LiCu₂ in P6/mmm / r2SCAN (remark: doubtful) / mean Fermi velocity: 9.556 10⁵ m/s
HfZr₂Se₆, 2D form / PBE / theoretical smallest direct gap: 1.256 eV
MnFeCo2Ni4 in Pmm2, +2% uniaxial strain along [100] / r2SCAN / magnetic moment: 1.6 μB/atom
Hf₃Ta₅Si₈ in Pm / PET-MAD-S 1.6 (machine-learned potential) / formation energy: -0.6 eV/atom
trinickel tellurate in R3 / PBEsol (remark: not the ground state; doubtful: the gap is so narrow that the bands may be crossed or inverted) / theoretical band gap: 0.1 eV [expt.: optical gap 2.6 eV (roughly, the onset of strong interband transitions, at 4.2 and 300 K, from optical transmittance, on a single crystal)]
3C-SiC in F-43m / LAK (remark: doubtful: it includes the strain energy of another functional's geometry) / formation energy: -0.3 eV/atom [expt.: formation enthalpy -65.3 kJ/mol, or -0.338 eV/atom (β, cubic, 298 K)]
alpha-quartz SiO2 in P3221, +2.25% uniaxial strain along [0001], other dimensions held / PBEsol / lowest optical phonon at the zone centre (negative if imaginary): 111.7 cm⁻¹ / mean electronic relative permittivity: 2.452 [expt.: unstrained SiO2 (α-quartz, P3121): electronic permittivity 2.4]
ordered Ag₃OCl₀.₅I₀.₅ in P4/mmm, on the lattice of Na6O2ClI / r2SCAN (remark: doubtful) / density of states within about 0.2 eV of the Fermi level: 0.047 states/eV per atom
MoOs₂Al in Fm3̄m, on the lattice of MoFe2Al / PBE / density of states within about 0.2 eV of the Fermi level: 0.417 states/eV per atom / mean Fermi velocity: 4.702 10⁵ m/s
Pb4S2SeTe in Cmmm / PET-OMat-S (machine-learned potential) / shear modulus (Hill average): 22.49 GPa / Young's modulus (Hill average): 58.17 GPa / Poisson's ratio (Hill average): 0.293 / longitudinal speed of sound in a polycrystal: 3.180 km/s / transverse speed of sound in a polycrystal: 1.720 km/s / elastic Debye temperature: 183.9 K
ordered W₀.₅Mo₀.₅Se₂ in P6̄m2, +1% biaxial strain in the (0001) plane / PBE+D3(BJ) / volume: 20 Å³/atom
Sr₂TiNbO₆ in P4/mmm, +0.5% biaxial strain in the (001) plane / SevenNet-0 (machine-learned potential) / volume: 13 Å³/atom
ordered Ba₀.₂₅Ca₁.₇₅ZnS₃ in Pm / PBEsol / theoretical band gap: 2.2 eV
Cs2TlBiBr6 in P4/mmm, P4/mmm order with 67% unlike pairs / PBE / energy relative to the Fm-3m order: 40.79 meV/atom
MnCoSn₂ in P6/mmm / MACE-MPA-0 (machine-learned potential) / elastic constant C44: 61.70 GPa
ordered W₀.₅Mo₀.₅S₀.₅Te₁.₅ in P3m1, -1% uniaxial strain along [1-100] / GLLB-SC / theoretical band gap: 0.6 eV
InGaO₃ in R3m, on the lattice of InAlO3 / PBE (remark: doubtful) / density of states within about 0.2 eV of the Fermi level: 0.141 states/eV per atom
Nb2CN in R-3m, +1% biaxial strain in the (10-10) plane, other dimensions held / LDA / density of states within about 0.2 eV of the Fermi level: 0.317 states/eV per atom / mean Fermi velocity: 7.253 10⁵ m/s
ZrSSe, 2D form, on the lattice of SnSSe / PBEsol / lowest optical phonon at the zone centre (negative if imaginary): 113.1 cm⁻¹
Sn₃As₄ in I4̄3d / PET-MAD-S 1.6 (machine-learned potential) / formation energy: 0.1 eV/atom
lutetium scandium oxide in P3m1 / PBEsol / lattice constant a: 3.468 Å / lattice constant c: 5.642 Å / density: 7.569 g/cm³ / mean distance to the nearest neighbour: 2.146 Å
Li₂CuMn₃O₈ in R3̄m / PBE (remark: doubtful) / density of states within about 0.4 eV of the Fermi level: 0.268 states/eV per atom / spin polarisation near the Fermi level: 21.50 % / largest spin moment on one atom: 2.395 μB
Cu7Ga in P2/m / PET-OMAD-S (machine-learned potential) / volume: 12 Å³/atom
ordered GeSe₀.₅Te₀.₅ in Cm, +2% biaxial strain in the (010) plane / GW (G0W0@PBE) / theoretical smallest direct gap: 0.911 eV